Simulation summary

DFT (LDA) run on Ge2ZrTiO6 (I4mm) finished: mean electron mass = 0.42 electron masses
DFT-r2SCAN run on InAlSb2 (P3m1), +2% uniaxial strain along [11-20] finished: mean electron mass = 0.12 electron masses
DFT-PBEsol run on C, sheet, +2% uniaxial strain in its plane, at right angles to a shortest lattice vector, other dimensions held finished: mean distance to the nearest neighbour = 1.428 Å, height between the outermost atoms = 0.000 Å, shortest distance from C to its first shell of neighbours = 1.428 Å, longest distance from C to its first shell of neighbours = 1.444 Å
DFT-PBEsol run on ZnCdMg2O4 (P4mm) finished: energy of formation = -1.95 eV per atom
MACE-MPA-0+D3(BJ) (machine-learned potential) run on Zn2CdSe3 (P63mc) finished: energy of formation = -0.63 eV per atom
PBE+D3(BJ) run on Al2AsSb (P-4m2) finished: volume = 25.8 Å³ per atom
LAK run on SnPdNiAu (P3m1) finished: mean Fermi velocity = 4.548 10⁵ m/s
r²SCAN+rVV10 run on AuO2 (Fmmm), ε_biax = -3% in the (001) plane finished: longest distance from O to its first shell of neighbours = 1.947 Å, strain normal to the (001) plane = 3.081 %
PBE0@PBE run on AlB3N4 (Imm2), at 2 gigapascals finished: calculated band gap = 4.33 eV
PBE+D3(BJ) run on Al2AsP (P-6m2) finished: lowest optical phonon at the zone centre (negative if imaginary) = -150.5 cm⁻¹
DFT-PBE run on stishovite (SiO2), uniaxial strain ∥ [110]: -1.2% finished: static permittivity = 11.1 [observed: unstrained SiO2 (amorphous, silica glass): static permittivity 3.8 (298 K)]
DFT (LDA) run on GaSb, 2D sheet (remark: without LO-TO splitting) finished: top optical phonon = 190 cm⁻¹
DFT (LDA) run on AgInO (Cmme) finished: density = 7.705 g/cm³, mean distance to the nearest neighbour = 2.130 Å, lattice constant a = 6.720 Å, lattice constant b = 8.641 Å, lattice constant c = 3.543 Å, mean distance from the Ag site to its 2 nearest neighbours = 2.081 Å
DFT-PBEsol run on ScGaAl2N4 (P3m1), -1% biaxial strain in the (0001) plane finished: mean electron mass = 1.00 electron masses
PBE+D3(BJ) run on CdHgBr2I2 (P-4m2), -1.5% biaxial strain in the (001) plane (remark: doubtful) finished: mean electronic relative permittivity = 5.001
DFT-PBEsol run on Ni2LuSi2 (I4/mmm), constrained to the ScNi2Si2 lattice finished: resistivity times mean free path, ρλ (along c) = 6.590 10⁻¹⁶ Ω m²
DFT-PBE run on body-centered cubic Al (remark: doubtful) finished: mean Fermi velocity = 15.89 10⁵ m/s
GW (G0W0@PBE) run on Li6Se2ClI (P4/mmm) finished: calculated band gap = 5.09 eV
RPBE run on ScIn2AlO6 (R3) finished: mean electron mass = 0.34 electron masses
PBE+D3(BJ) run on ZrCl3 (P63/mcm), ε_biax = -1.2% in the (10-10) plane finished: volume = 25.3 Å³ per atom [observed: unstrained ZrCl3 (C2/m): volume 40.84 Å³/atom (diffraction)]
PET-MAD-S 1.6 (machine-learned potential) run on Ge (P43212) finished: shear modulus (Hill average) = 42.21 GPa, Young's modulus (Hill average) = 101.3 GPa, energy relative to the P63/mmc structure = 193.1 meV/atom, Poisson's ratio (Hill average) = 0.200, Vickers hardness (empirical estimate) = 6.373 GPa, longitudinal speed of sound in a polycrystal = 4.412 km/s [observed: Ge (Fd-3m): shear modulus 55 GPa (polycrystal, 298 K), Young's modulus 131.6 GPa (isotropic aggregate from single-crystal elastic constants), Poisson's ratio 0.27 (298 K), longitudinal speed of sound 5.41 km/s; Ge (diamond, Fd-3m): Vickers hardness 780 kgf/mm²]
GW (G0W0@PBE) run on tetragonal TiBaO3 (P4mm), uniaxial strain ∥ [001]: +0.8% finished: calculated band gap = 3.35 eV [observed: unstrained TiBaO3 (perovskite, P4mm): band gap 3.22 eV]
WC run on rock-salt BN finished: Poisson's ratio (Hill average) = 0.154 [observed: BN (cubic, F-43m): Poisson's ratio 0.15]
RPBE run on HfSeTe, sheet, +3% biaxial strain in its plane finished: ionization potential = 5.00 eV